Simulation summary

Calculations on magnesium chromate in C2/m, No. 12 with HSE06 yield a calculated band-gap energy of 3.94 eV.
Calculations on Mg2ZnTe3 in Cc, No. 9 with r2SCANh yield a calculated band-gap energy of 3.11 eV.
With r2SCAN+rVV10, we obtain for Cs3LaBi2O6 in P-3m1 a calculated band-gap energy of 3.28 eV.
With HSE06, we obtain for ordered Sn0.75Ge0.25Te in R3m, No. 160 a calculated band-gap energy of 0.33 eV.
With r2SCAN, we obtain for AcAl3 in P63/mmc a calculated band-gap energy of 0.00 eV.
With DD-r2SCANH with spin-orbit coupling, we obtain for ZnGeAsP in I212121, No. 24 a calculated band-gap energy of 1.54 eV.
Calculations on Ra3Cr2Se6 in R-3c with HSE06 yield a calculated band-gap energy of 1.69 eV.
Calculations on Ba2InSbSe5 in Cmc21 with HSE06 yield a calculated band-gap energy of 1.51 eV. In the lab, it shows a band gap of 1.92 eV (powder).